Calculated properties

Compound & Space group & System & Method & Remark & Result & measured \\
\hline
orthorhombic Fe₃CoIr₃In & Pmmm, #47 & - & PBEsol & - & volume per atom 14 Å³/atom & - \\
monoclinic SnSi₅Ge₆ & Pm, #6 & - & PBE & doubtful: the gap is so narrow that the bands may be inverted & hole effective mass (harmonic mean over directions) 0.127 m₀ & - \\
YBr & P-3m1 & - & r2SCAN+D3(BJ) & - & formation enthalpy -1.5 eV/atom & - \\
rutile SnO₂ & - & N-on-O substitution (N_O), 25% N doping, +3% biaxial strain in the (001) plane & LDA & doubtful & highest spin magnetic moment among all atomic sites 0.672 Bohr magnetons & - \\
rhombohedral ordered Mg₀.₅Zn₀.₅Si₀.₅Ge₀.₅O₃ & R3, #146 & - & MACE-MPA-0 (machine-learned potential) & - & Hill-averaged shear modulus GH 75.80 GPa; E_VRH 196.8 GPa; C11 352.8 GPa; C12 137.0 GPa; C13 65.78 GPa; C33 255.9 GPa & - \\
GaAl3As2SbP & Pm & neutral As interstitial, 32-atom cell & LDA & doubtful & total spin moment ms of the cell 0.331 Bohr magnetons; highest spin magnetic moment among all atomic sites 0.157 Bohr magnetons & - \\
CrSi2-type TaGe₂(0001) surface & - & 9.0 Å thick layer & PBEsol & - & average nearest-neighbor distance ⟨dNN⟩ 2.607 Å; film thickness (nucleus to nucleus) 7.102 Å; minimum atomic pair distance r_min 2.557 Å & - \\
rhombohedral CuInSTe(112̄0) surface & R3m, #160 & 8.4 Å thick layer & rSCAN & - & E_vac − E_CBM 4.7 eV & - \\
orthorhombic ordered GeS₀.₅Se₀.₅ & Pmc2₁, #26 & atomically thin sheet, layer count 4 & HSE06@PBE & - & theoretical band gap 1.3 eV & bulk GeS0.5Se0.5 (alloy, Pnma): band gap = 1.28 eV (optical absorption) \\
triclinic Co₃Ni₂Si₁₀ & P1̄, #2 & Au-on-Ni substitution (Au_Ni), 1/4 substitution & PBE & - & density of states N(E) averaged over approximately EF ± 0.4 eV 0.215 states/eV per atom & - \\
WTe₂ & - & In-on-W substitution (In_W) in a sheet, 8.33% In-doped & PBE & - & total spin moment ms of the cell 1 Bohr magnetons; highest spin magnetic moment among all atomic sites 0.095 Bohr magnetons & - \\
rhombohedral ordered In₀.₅Ga₁.₅O₃ & R3, #146 & - & RPBE+D3 & doubtful: it includes the strain energy of another functional's geometry & formation enthalpy -1.7 eV/atom & - \\